Computed values

Sc2PS (R-3m, #166) was studied in r²SCAN, where its volume equals 18.3 Å³ per atom. Zr2Ni2In (P4/mbm, #127) was studied in r²SCAN, where its volume equals 17.1 Å³ per atom. BaCuScS3 (Cmcm, #63) was studied in r²SCAN, where its volume equals 21.4 Å³ per atom. SrZrGeO5 (C2/c, #15) was studied in r²SCAN, where its volume equals 14.1 Å³ per atom. Within r²SCAN+rVV10, CsBi5S8 (C2/m, #12) is found to have a volume of 28.6 Å³ per atom. Within r²SCAN, Ta4Co2N (Fd-3m) is found to have a volume of 13.8 Å³ per atom. Within HSE06, Sc2Se2S (C2/m, #12) is found to have a volume of 23.1 Å³ per atom. rock-salt NbC (Fm-3m) was studied in r²SCAN, where its volume equals 11.2 Å³ per atom. In experiments on it, the volume is 11.16 Å³/atom (diffraction). Within HSE06, Bi3SbO7 (P-1, #2) is found to have a volume of 15.1 Å³ per atom. Experimentally, it has a volume of 14.88 Å³/atom (diffraction). Within r²SCAN+rVV10, AgCuIn2Te2S2 (C2, #5) is found to have a volume of 26.7 Å³ per atom. Within optB86b-vdW, Sn5SbTe4 (I4/mmm, #139) is found to have a volume of 31.4 Å³ per atom. Within r²SCAN, half-Heusler YPdSb (F-43m, #216) is found to have a volume of 23.7 Å³ per atom. CaCd(CO3)2 (R-3, #148) was studied in r²SCAN, where its volume equals 11.9 Å³ per atom. Sc2BiSb (R-3m, #166) was studied in r²SCAN, where its volume equals 26.3 Å³ per atom. LiInSn2Se6 (Cc, #9) was studied in HSEsol, where its volume equals 30.3 Å³ per atom. Within r²SCANh, Ge(TeO3)2 (P21/c, #14) is found to have a volume of 15.2 Å³ per atom. In experiments on Ge(TeO3)2 (P21/c), the volume is 14.81 Å³/atom (293 K, diffraction). Hf3AlC (Cmcm, #63) was studied in r²SCAN+rVV10, where its volume equals 17.2 Å³ per atom. Within r²SCAN+rVV10, Cs2Pd3Bi2 (C2/m, #12) is found to have a volume of 31.0 Å³ per atom. Within r²SCAN, Ca2NiGaO5 (Ima2, #46) is found to have a volume of 11.8 Å³ per atom. Within r²SCAN, Ti4CO5 (C2, #5) is found to have a volume of 10.5 Å³ per atom. NaMg4Sn2 (P42/mnm, #136) was studied in r²SCAN, where its volume equals 25.9 Å³ per atom. Within r²SCAN, chalcopyrite magnesium germanium phosphide is found to have a volume of 22.0 Å³ per atom. Within HSE06, Sc3InS6 (I41/amd) is found to have a volume of 23.0 Å³ per atom. Within r²SCAN, BaSrPtZn (R3m, #160) is found to have a volume of 35.4 Å³ per atom.